Experiment gives Cu2O (Pn-3m) a band gap of 2.17 eV. HSE06 predicts that Cu2O (space group Pn-3m) has a theoretical band gap of 2.12 eV. PBEsol predicts that ordered SrHf0.5Ti0.5O3 (space group I4/m, No. 87) (remark: doubtful) has a mean electron mass of 0.77 m_e. SCAN gives the (100) surface plane of In2AlAs2Sb (space group Imm2, No. 44) (4.4 Å thick) an electron affinity of 3.74 eV. PBE+D3(BJ) predicts that a nanosheet of SnSSe (space group P2/m, No. 10) (1-layer-thick film) has an electron affinity of 5.29 eV. r²SCAN+D3(BJ) predicts that Ge_{Bi} (next to 6 S) in ordered BiSbS1.5Te1.5 (space group Cm, No. 8) (1-in-6 replacement) (remark: doubtful: it includes the strain energy of another functional's geometry) has a substitution energy of 1.09 eV. SCAN gives P_{S} (next to 1 Cd and 3 Mg) in ordered Mg0.5Cd0.5S (space group P3m1, No. 156) (1-in-18 replacement) a theoretical widest gap near the Fermi level of 1.509 eV and a theoretical gap between filled and empty levels of 0.634 eV. PBE predicts that the (11-20) surface plane of Li2IrReO6 (space group R-3, No. 148) (5.1 Å thick) has a theoretical band gap of 0.39 eV. PBEsol gives the (110) surface of HfCoSi (space group F-43m) (8.1 Å film) a surface energy of 1.93 J/m2. revPBE predicts that Sb_{Ge} (next to 1 Mo, 5 Si and 4 W) in W2MoGe2Si4 (space group Cm, No. 8) (1-in-6 replacement) (remark: doubtful: it includes the strain energy of another functional's geometry) has a substitution energy of 1.54 eV. Measurements on Na2Se (Fm-3m) find a volume of 26.31 Å³/atom (diffraction). r²SCAN+D3(BJ) gives antifluorite sodium selenide a volume of 25.3 Å³/atom. PBEsol predicts that the (11-20) surface of InGa2Al2As5 (space group R3m) (4.1 Å film) has an electron affinity of 3.72 eV. PBEsol predicts that In_{Ge} (4-fold site) in spinel germanium nitride (1-in-12 replacement) (remark: doubtful: the moment doesn't fit the electron count, so bands are partly filled on this k-mesh) has a net spin moment of the cell of 0.824 μB and a largest spin moment on one atom of 0.043 μB.